Computed values

compound, symmetry, case, measured, method, remark, result
TaWSe4, "P-6m2, No. 187", "P incorporated on the Se sublattice (next to 3 Ta), site fraction 1/16", -, LDA, -, N(E) within ~0.4 eV of EF 0.372 states/eV per atom
CoNi2Si6, P-3m1, -, -, PBE, -, N(E) within ~0.4 eV of EF 0.212 states/eV per atom
ZrMoS4, Pmma, -, -, LDA, -, N(E) within ~0.4 eV of EF 0.561 states/eV per atom
Ti3Nb3Al2C4, "P-3m1, No. 164", "Sc incorporated on the Nb sublattice (3-fold site), x_Sc = 11.1%", -, PBE+rVV10L, -, N(E) within ~0.4 eV of EF 0.352 states/eV per atom
Pd, "Fm-3m, No. 225", "In substitutional, site fraction 1/27", -, vdW-DF-cx, -, N(E) within ~0.4 eV of EF 1.572 states/eV per atom
TaWMoP3, "P3m1, No. 156", "As incorporated on the P sublattice (next to 3 Ta and 3 W), site fraction 1/12", -, r2SCAN, -, N(E) within ~0.4 eV of EF 0.397 states/eV per atom
Ta2NbCN2, "P1, No. 1", "Hf incorporated on the Nb sublattice, site fraction 1/6", -, r2SCAN, -, N(E) within ~0.4 eV of EF 0.241 states/eV per atom
CsMn2P2, "I4/mmm, No. 139", -, "ordered moment = 2.94 μB (for Mn, at 3.5 K, by neutron diffraction, on a powder)", PBEsol, -, N(E) within ~0.4 eV of EF 0.673 states/eV per atom; spin polarisation near the Fermi level -59.58 %; largest local spin magnetic moment μ_spin 1.674 μB
PdNiGe2, "Pmn21, No. 31", "neutral Ni vacancy, cell size N_atoms = 32", -, PBE, -, N(E) within ~0.4 eV of EF 0.316 states/eV per atom
ZrN, "I4/mmm, No. 139", "W incorporated on the Zr sublattice, -0.75% (001) epitaxial strain, dopant fraction 1/16", -, PBE, doubtful, N(E) within ~0.4 eV of EF 0.330 states/eV per atom
Ni6Sn2BiSb, "Pmm2, No. 25", -, -, PBEsol, -, N(E) within ~0.4 eV of EF 0.517 states/eV per atom
Ti5Al, P-62m, -, -, PBEsol, -, N(E) within ~0.4 eV of EF 1.082 states/eV per atom
Ti3CrN4, "Pm-3m, No. 221", -, -, PBEsol, -, N(E) within ~0.4 eV of EF 0.411 states/eV per atom; spin polarisation near the Fermi level 0.71 %; largest local spin magnetic moment μ_spin 2.169 μB
ThAl2Pt, Cmcm, -, -, r2SCAN, -, N(E) within ~0.4 eV of EF 0.556 states/eV per atom; max. Γ phonon freq. (computed cell) 348.9 cm^-1
TiMo2ReS8, "Pmm2, No. 25", "P incorporated on the S sublattice (next to 2 Mo and 1 Ti), site fraction 1/16", -, GFN1-xTB (tight binding), -, N(E) within ~0.4 eV of EF 0.631 states/eV per atom
Hf2Zr2C3N, R3m, "neutral C vacancy (next to 6 Hf), 32-atom cell", -, LAK, -, N(E) within ~0.4 eV of EF 0.196 states/eV per atom